formula  space group  system  method  remark  result
Gd2MgHfO6  P21/c  -  HSE06  -  calculated least direct gap 6.51 eV
scheelite strontium tungsten oxide  I41/a  point defect Cl_i  r2SCAN, against HSE06's band edges  -  defect's donor level, below the conduction-band bottom 3.79 eV; defect's deepest level, from the nearer band edge 2.26 eV; defect's acceptor level, above the valence-band top 2.26 eV
Rb3La2AuS4  P21/c  -  r2SCANh  -  calculated band gap 1.78 eV
orthorhombic CsCuHfSe2S  Cmcm  (011) facet  r²SCAN  -  surface energy 0.37 J/m²
monoclinic Ti8Al2Sn3N4  Pm  -  r²SCAN  -  net moment 0.00 μB per atom
hexagonal Hf2In  P63/mmc  -  r²SCAN  -  shear modulus 59.2 GPa; Young's modulus 149 GPa
MgAu2I4  P2/m  ion: Mn2+  a hybrid's calculation of manganese's light (HSE06 ΔSCF on r2SCAN+U's structure, scaled to measurement)  -  energy of Mn²⁺'s emission 1.76 eV
rhombohedral CaIn(OH)S2  R-3m  (0001) facet  HSE06, as a correction to r2SCAN+rVV10  -  ionisation energy by HSE06 at the most stable face 7.64 eV; electron affinity by HSE06 4.67 eV
rhombohedral Ir2Sn3Ge  R-3m  -  r²SCAN  -  net moment 0.00 μB per atom
Mg3NiO4  Pm-3m  -  r2SCAN+U+rVV10  -  energy of formation -2.61 eV per atom
tetragonal CaLaBiO2F4  I4mm  (100) facet  r²SCAN  -  surface energy 0.72 J/m²
HoCuZn2O4  P-3m1  -  HSE06  4f levels left out  calculated band gap 2.77 eV
ReRh  Pnma  -  r²SCAN  -  phonon-limited resistivity at 300 K along the best direction in r2SCAN 13.97 μΩ cm; ratio of the highest to the lowest resistivity by direction in r2SCAN 1.32; phonon-limited resistivity at 77 K by Ziman's formula in r2SCAN 2.04 μΩ cm; rise of the phonon-limited resistivity with temperature at 300 K in r2SCAN 0.370 % per K; Drude lifetime of the electrons at 300 K in r2SCAN 11.6 fs; plasma energy in r2SCAN 5.24 eV
TaMoC  P31m  -  r²SCAN  -  density 12.24 g/cm³; energy above competing phases 46 meV/atom; cohesive energy 7.49 eV/atom; states at Fermi level 0.39 per eV per atom
triclinic Ca6(BrO)2(O2)5  P-1  -  r2SCAN+rVV10  -  net moment 0.00 μB per atom
rhombohedral Sr4RuO6  R-3c  -  r²SCAN  -  shear modulus 56 GPa; Young's modulus 143 GPa
cubic Sc8Cu7  Pm-3m  non-spin-polarized  r2SCAN+rVV10  -  volume 17.6 Å³ per atom
triclinic GdAg7HgSn3Te4Se8  P1  -  r2SCAN+rVV10  the magnetic order is undecided  largest atomic moment 6.98 μB; magnetisation 0.12 T; lead of parallel spins over the best other order 0.0 meV per magnetic atom
rhombohedral Co12Zn3GaN3  R-3m  -  r²SCAN  -  energy of formation -0.01 eV per atom
cubic SrYPd6B  F-43m  (331) facet  r²SCAN  -  surface energy 1.36 J/m²
monoclinic RbAlTe2  C2/c  -  r2SCAN+rVV10  -  shear modulus 9 GPa; Young's modulus 23 GPa
monoclinic Ir10Au22Be15  P2/m  compare: mixture  PBEsol against the same mixture relaxed again  -  energy in PBEsol above the mixture of its competing phases 12 meV per atom
Cs2AcF5  Pnma  -  r²SCAN  -  bulk modulus 30 GPa
monoclinic GeSi4H2Br  C2/m  -  HSE06  -  calculated band gap 1.96 eV